Computed values

Formula & Space group & Case & Theory & Result & experiment \\
\hline
Ca3AsCl3 & Pm-3m & on the lattice of Ca3PCl3 & LDA & shear modulus (Hill average) 31.74 GPa; Young's modulus (Hill average) 79.02 GPa; elastic constant C11 126.8 GPa; elastic constant C12 14.05 GPa; elastic constant C44 21.18 GPa & - \\
w-BN & P6$_{3}$mc, #186 & under 8 GPa & PBEsol & shear modulus (Hill average) 402.7 GPa; Young's modulus (Hill average) 913.3 GPa; elastic constant C11 1001 GPa; elastic constant C12 162.0 GPa; elastic constant C13 75.68 GPa & BN (cubic, F-43m) at ambient pressure: shear modulus = 409 GPa; BN (hexagonal, P63/mmc): Young's modulus = 33.9 GPa (ceramic, 297 K, hot-pressed, 97% BN, perpendicular to molding pressure) \\
B2 RbCl & - & - & PBE & shear modulus (Hill average) 8.41 GPa; Young's modulus (Hill average) 21.58 GPa; elastic constant C11 39.43 GPa; elastic constant C12 5.17 GPa; elastic constant C44 5.00 GPa & RbCl (cubic, Fm-3m): shear modulus = 7.5 GPa (polycrystal, 293 K), Young's modulus = 21 GPa (polycrystal, 293 K) \\
galena (PbS) & - & - & PBEsol & shear modulus (Hill average) 32.26 GPa; Young's modulus (Hill average) 81.99 GPa; elastic constant C11 145.0 GPa; elastic constant C12 16.87 GPa; elastic constant C44 19.60 GPa; Poisson's ratio (Hill average) 0.271 & shear modulus = 31.9 GPa (galena, 298 K, isotropic average), Young's modulus = 83.3 GPa (galena, isotropic mean value for mineral), C11 = 127 GPa (rock salt, 300 K), C12 = 28.9 GPa (galena, 298 K), C44 = 24.8 GPa (galena, single crystal, 298 K), Poisson's ratio = 0.27 (polycrystal) \\
B1 YS & - & - & MACE-MPA-0 (machine-learned potential) & shear modulus (Hill average) 47.90 GPa; Young's modulus (Hill average) 122.0 GPa; elastic constant C11 216.8 GPa; elastic constant C12 26.31 GPa; elastic constant C44 29.07 GPa; Poisson's ratio (Hill average) 0.274 & shear modulus = 48.88 GPa (single crystal, isotropic average of ultrasonic single-crystal elastic constants), Young's modulus = 125.5 GPa (single crystal, isotropic average of ultrasonic single-crystal elastic constants), C11 = 250 GPa, C12 = 20 GPa, C44 = 30 GPa, Poisson's ratio = 0.284 (NaCl type, polycrystal) \\
alpha-Mg$_{3}$Sb$_{2}$ & - & - & LDA & shear modulus (Hill average) 20.60 GPa; Young's modulus (Hill average) 54.06 GPa; elastic constant C11 83.21 GPa; elastic constant C12 43.08 GPa; elastic constant C13 24.26 GPa; elastic constant C33 84.22 GPa & shear modulus = 15.7 GPa (resonant ultrasound spectroscopy), Young's modulus = 41 GPa (approximate value) \\
delafossite CuInO$_{2}$ & R-3m, #166 & under 6 GPa & PBEsol & shear modulus (Hill average) 34.01 GPa; Young's modulus (Hill average) 95.40 GPa; elastic constant C11 206.3 GPa; elastic constant C12 100.1 GPa; elastic constant C13 138.4 GPa & - \\
fcc Li & - & - & PET-OMAD-S (machine-learned potential) & shear modulus (Hill average) 6.42 GPa; Young's modulus (Hill average) 16.62 GPa; elastic constant C11 17.19 GPa; elastic constant C12 11.55 GPa; elastic constant C44 11.04 GPa; Poisson's ratio (Hill average) 0.294 & Li (bcc, Im-3m): Young's modulus = 11.5 GPa, Poisson's ratio = 0.36 (298 K); Li (β (bcc, A2), Im-3m): shear modulus = 4.2 GPa \\
YP & Fm-3m, #225 & - & PET-OMAD-S (machine-learned potential) & shear modulus (Hill average) 57.40 GPa; Young's modulus (Hill average) 142.9 GPa; elastic constant C11 220.3 GPa; elastic constant C12 29.84 GPa; elastic constant C44 40.39 GPa; highest zone-centre vibration of the computed cell 284.8 cm⁻¹ & - \\
CaCd & Pm-3m, #221 & same cell size and shape as SrCd & MACE-MPA-0 (machine-learned potential) & shear modulus (Hill average) 12.59 GPa; Young's modulus (Hill average) 28.53 GPa; elastic constant C11 26.29 GPa; elastic constant C12 6.29 GPa; elastic constant C44 14.69 GPa; Poisson's ratio (Hill average) 0.133 & - \\
Al$_{4}$AsBi$_{3}$ & P-4m2, #115 & - & PET-MAD-S 1.6 (machine-learned potential) & shear modulus (Hill average) 29.30 GPa; Young's modulus (Hill average) 73.38 GPa; elastic constant C11 92.10 GPa; elastic constant C12 18.95 GPa; elastic constant C13 36.40 GPa; elastic constant C33 76.40 GPa & - \\
ZnAlInSe$_{4}$ & I-4, #82 & - & PET-OMAD-S (machine-learned potential) & shear modulus (Hill average) 21.32 GPa; Young's modulus (Hill average) 53.44 GPa; elastic constant C11 54.16 GPa; elastic constant C12 31.81 GPa; elastic constant C13 25.07 GPa; elastic constant C33 53.13 GPa & - \\
chalcopyrite CuInSe2 & I-42d & - & PET-OMAD-S (machine-learned potential) & shear modulus (Hill average) 19.99 GPa; Young's modulus (Hill average) 53.98 GPa; elastic constant C11 74.32 GPa; elastic constant C12 51.98 GPa; elastic constant C13 53.19 GPa; elastic constant C33 76.36 GPa & shear modulus = 21.81 GPa (polycrystal, 295 K, from pulse-echo speeds of sound), Young's modulus = 68.8 GPa (chalcopyrite, ultrasound) \\
zinc-blende CdTe & - & - & PBEsol & shear modulus (Hill average) 14.05 GPa; Young's modulus (Hill average) 37.87 GPa; elastic constant C11 52.70 GPa; elastic constant C12 35.70 GPa; elastic constant C44 19.68 GPa & shear modulus = 14.2 GPa, Young's modulus = 36.5 GPa (polycrystal, 298 K, hot-pressed Irtran), C11 = 53.3 GPa (cubic, single crystal, 300 K, ultrasonic or resonance frequency), C12 = 37.4 GPa (293 K), C44 = 19.94 GPa (zincblende, 298 K) \\
graphite (C) & P63/mmc & +0.5% biaxial strain in the (0001) plane & rev-vdW-DF2 & shear modulus (Hill average) 117.3 GPa; Young's modulus (Hill average) 279.9 GPa; elastic constant C11 1022 GPa; elastic constant C12 169.8 GPa; elastic constant C13 -7.05 GPa; elastic constant C33 41.09 GPa & unstrained C (graphite (hexagonal), P63/mmc): C12 = 180 GPa (single crystal); unstrained C (graphite, P63/mmc): shear modulus = 9.7 GPa (polycrystal, 298 K, isotropic graphite, extrapolated to zero porosity), Young's modulus = 1000 GPa (single crystal, whisker, tensile along whisker axis), C11 = 1060 GPa (velocity of sound), C13 = 15 GPa (298 K, highly ordered pyrolytic graphite, in air), C33 = 36.5 GPa (single crystal, 293 K) \\
Zn$_{3}$CdO$_{4}$ & Pm-3m, #221 & - & PBEsol & shear modulus (Hill average) 60.17 GPa; Young's modulus (Hill average) 161.8 GPa; highest zone-centre vibration of the computed cell 538.1 cm⁻¹; Poisson's ratio (Hill average) 0.344; longitudinal speed of sound in a polycrystal 5.933 km/s; transverse speed of sound in a polycrystal 2.892 km/s & - \\
W$_{2}$IrAg & Pmm2, #25 & - & SevenNet-l3i5 (machine-learned potential) & shear modulus (Hill average) 62.60 GPa; Young's modulus (Hill average) 174.7 GPa; Poisson's ratio (Hill average) 0.395; longitudinal speed of sound in a polycrystal 4.547 km/s; transverse speed of sound in a polycrystal 1.893 km/s; elastic Debye temperature 253.7 K & - \\
CoPtNiAl3 & P4mm & - & SevenNet-l3i5 (machine-learned potential) & shear modulus (Hill average) 38.17 GPa; Young's modulus (Hill average) 107.0 GPa; elastic constant C11 211.9 GPa; elastic constant C12 163.9 GPa; elastic constant C13 172.2 GPa; elastic constant C33 189.8 GPa & - \\
Cu$_{2}$AgSn & P-6m2, #187 & - & PET-OMat-S (machine-learned potential) & shear modulus (Hill average) 13.59 GPa; Young's modulus (Hill average) 38.60 GPa; elastic constant C11 90.64 GPa; elastic constant C12 80.76 GPa; elastic constant C13 66.13 GPa; elastic constant C33 121.6 GPa & - \\
CdO & Fm-3m & - & PBE & shear modulus (Hill average) 45.84 GPa; Young's modulus (Hill average) 123.2 GPa; elastic constant C11 192.2 GPa; elastic constant C12 101.8 GPa; elastic constant C44 46.28 GPa; Poisson's ratio (Hill average) 0.344 & - \\
KF & Fm-3m & - & PBEsol & shear modulus (Hill average) 18.43 GPa; Young's modulus (Hill average) 46.88 GPa; elastic constant C11 72.69 GPa; elastic constant C12 15.00 GPa; elastic constant C44 13.55 GPa; highest zone-centre vibration of the computed cell 204.0 cm⁻¹ & shear modulus = 16 GPa, Young's modulus = 41 GPa, C11 = 67.06 GPa (single crystal, 240 K), C12 = 15 GPa (rocksalt), C44 = 12.5 GPa (rocksalt) \\
rock-salt ZrB & - & - & PET-OMAD-S (machine-learned potential) & shear modulus (Hill average) 81.23 GPa; Young's modulus (Hill average) 203.2 GPa; elastic constant C11 336.4 GPa; elastic constant C12 35.50 GPa; elastic constant C44 52.37 GPa; Poisson's ratio (Hill average) 0.251 & - \\
SrPbW$_{2}$O$_{8}$ & I-4, #82 & - & PET-OMAD-S (machine-learned potential) & shear modulus (Hill average) 26.42 GPa; Young's modulus (Hill average) 70.42 GPa; highest zone-centre vibration of the computed cell 897.1 cm⁻¹; energy of mixing from PbWO4 and SrWO4 in the I41/a structure -0.284 meV/atom; Poisson's ratio (Hill average) 0.333; longitudinal speed of sound in a polycrystal 3.755 km/s & - \\
K$_{2}$PtBr$_{4}$ & P4/mmm, #123 & - & PET-OMAD-S (machine-learned potential) & shear modulus (Hill average) 6.79 GPa; Young's modulus (Hill average) 17.07 GPa; elastic constant C11 27.09 GPa; elastic constant C12 4.58 GPa; elastic constant C13 6.15 GPa; elastic constant C33 18.60 GPa & - \\
rock-salt BaO & Fm-3m, #225 & - & PBEsol & shear modulus (Hill average) 37.70 GPa; Young's modulus (Hill average) 97.46 GPa; elastic constant C11 136.6 GPa; elastic constant C12 49.24 GPa; elastic constant C44 34.16 GPa; highest zone-centre vibration of the computed cell 168.0 cm⁻¹ & shear modulus = 36.79 GPa (rock salt, 296 K, adiabatic, Hill average of single-crystal constants, ultrasonic pulse), C11 = 125.7 GPa (single crystal, 293 K, ultrasonic), C12 = 48.1 GPa (single crystal, 293 K, ultrasonic), C44 = 34.4 GPa (rocksalt) \\
HfTa3Al2C2 & P3m1 & - & PET-OMat-S (machine-learned potential) & shear modulus (Hill average) 109.2 GPa; Young's modulus (Hill average) 270.6 GPa; elastic constant C11 306.3 GPa; elastic constant C12 94.87 GPa; elastic constant C13 113.5 GPa; elastic constant C33 298.7 GPa & - \\
α-GaN & - & ε$_{biax}$ = -3% in the (0001) plane & PBEsol & shear modulus (Hill average) 107.9 GPa; Young's modulus (Hill average) 279.6 GPa; elastic constant C11 393.3 GPa; elastic constant C12 174.8 GPa; elastic constant C13 116.1 GPa & unstrained GaN (P63mc): Young's modulus = 294 GPa, C13 = 106 GPa (single crystal, 300 K); unstrained GaN (hexagonal, P63mc): shear modulus = 121 GPa (Voigt average of measured single-crystal stiffnesses); unstrained GaN (wurtzite, P63mc): C11 = 377 GPa (single crystal, 300 K, ultrasound resonance), C12 = 145 GPa (single crystal, bulk) \\
LiZnP & F-43m, #216 & under 12 GPa & PBEsol & shear modulus (Hill average) 68.45 GPa; Young's modulus (Hill average) 172.1 GPa; elastic constant C11 192.0 GPa; elastic constant C12 81.29 GPa; elastic constant C44 78.87 GPa & - \\
NaSbF6 & Fm-3m & - & PBEsol & shear modulus (Hill average) 9.14 GPa; Young's modulus (Hill average) 24.20 GPa; elastic constant C11 57.00 GPa; elastic constant C12 5.87 GPa; elastic constant C44 3.81 GPa & - \\
HgMg$_{2}$S$_{3}$ & P3m1, #156 & - & PET-OMAD-S (machine-learned potential) & shear modulus (Hill average) 16.03 GPa; Young's modulus (Hill average) 43.96 GPa; elastic constant C11 83.65 GPa; elastic constant C12 46.79 GPa; elastic constant C13 40.94 GPa; elastic constant C33 86.26 GPa & - \\
alpha-AlF$_{3}$ & R-3c, #167 & - & PBEsol & shear modulus (Hill average) 62.49 GPa; Young's modulus (Hill average) 123.9 GPa; elastic constant C11 110.3 GPa; elastic constant C12 -41.29 GPa; elastic constant C13 28.91 GPa & - \\
GaAlP$_{2}$ & P3m1, #156 & - & PBEsol & shear modulus (Hill average) 47.80 GPa; Young's modulus (Hill average) 120.9 GPa; elastic constant C11 155.8 GPa; elastic constant C12 57.01 GPa; elastic constant C13 40.99 GPa & - \\